DFT results

Na₂ZnMnCl₆ (space group No. 146)
functional: GGA-PBEsol
average volume per atom: 22 Å³ per atom

TiCo₄Pt₃ (space group No. 139), P = 9 GPa
functional: GAM
remark: doubtful
net magnetic moment μ: 0.8 μB per atom

Zr4Rh4Sb3As (space group P-43m)
functional: SevenNet-l3i5 (machine-learned potential)
lowest zone-centre optic mode frequency (negative when imaginary): 90.43 cm-1

Mn2Ga5 (space group P4/mbm), -4.5% biaxial strain in the (001) plane
functional: PBEsol+DMFT
long-time d-shell moment in the paramagnet (maximum over sites): 1.851 μB
largest instantaneous d-shell magnetic moment: 2.561 μB

Sr₂MoO₅ (space group No. 107)
functional: HSE
theoretical E_g^dir: 4.865 eV

La4PTe3 (space group R-3m)
functional: revTPSS
density of states within about 0.2 eV of the Fermi energy: 0.512 states/eV per atom

BaCoSe₂O₈ (space group No. 148), 120° spin spiral
functional: GGA-PBEsol
largest on-site spin moment: 2.467 μB
total energy relative to the calculation initialised with parallel magnetic moments: 2.681 meV per Co atom

Sc₄Ir₂Zn (space group No. 166)
functional: optB88-vdW
density of states within about 0.2 eV of the Fermi energy: 0.720 states/eV per atom

WCo2Zn (space group P4/mmm)
functional: PBEsol+SOC
theoretical electronic band gap: 0.0 eV

PaAsSe (space group P4/nmm)
functional: r²SCAN
remark: doubtful
elastic modulus C33: 111.7 GPa
elastic modulus C44: 44.09 GPa
Poisson's ratio (Hill): 0.297
longitudinal acoustic velocity (polycrystalline average): 3.645 km/s
polycrystalline shear wave velocity: 1.957 km/s
θ_D from the mean sound velocity: 228.8 K

Ni3AgSn2Bi (space group Cm)
functional: GGA-PBEsol
ΔH_f: -0.1 eV/atom

SrSi4O9 (space group C2)
functional: MACE-MPA-0 (machine-learned potential)
remark: without LO-TO splitting
ω_max(Γ): 994 cm-1

Y₃Ru₂Zn₄ (space group No. 12)
functional: PET-OMat-S (machine-learned potential)
lowest zone-centre optic mode frequency (negative when imaginary): 27.46 cm-1

CaAuBi (space group No. 129)
functional: GGA-PBEsol
average volume per atom: 26 Å³ per atom
expt.: CaAuBi (F-43m): volume = 26.80 Å³/atom (diffraction)

CaCuZnGe₂ (space group No. 119)
functional: PET-OMat-S (machine-learned potential)
elastic modulus C44: 38.44 GPa
Poisson's ratio (Hill): 0.268
longitudinal acoustic velocity (polycrystalline average): 4.596 km/s
polycrystalline shear wave velocity: 2.589 km/s
θ_D from the mean sound velocity: 324.2 K

Mn₂FeSi (space group No. 139)
functional: GGA-PBEsol
remark: doubtful
unit-cell parameter a: 3.903 Å
unit-cell parameter c: 11.20 Å
mass density: 7.545 g/cm³
average nearest-neighbor distance ⟨d_NN⟩: 2.385 Å

MgPb2Hg2Te5 (space group Imm2)
functional: TPSS
remark: doubtful
electron effective mass: 0.44 m0

Nb₂PtNi (space group No. 11)
functional: PET-OMat-S (machine-learned potential)
ΔH_f: -0.4 eV/atom

TiNiCu₂ (space group No. 11)
functional: SG4
density of states within about 0.2 eV of the Fermi energy: 0.684 states/eV per atom

RhNiAgIr₃ (space group No. 38)
functional: SCAN
remark: doubtful: it includes the strain energy of another functional's geometry
ΔH_f: 0.4 eV/atom

MgTi₄N₅ (space group No. 71)
functional: r²SCAN
bulk modulus B: 268 GPa

PuB₁₂ (plutonium dodecaboride) (space group No. 225), uniaxially strained by +3% along [001], zero transverse strain
functional: r²SCAN
net magnetic moment μ: 0.3 μB per atom

Sc3As2Se (space group P63/mmc), -3% uniaxial strain along [0001]
functional: r²SCAN
average strain perpendicular to the loading direction: 0.827 %

ordered MgTiIrIn₀.₅Al₀.₅ (space group No. 115), ε_biax = +0.5% in the (001) plane
functional: GGA-PBEsol
remark: doubtful
electron effective mass: 0.99 m0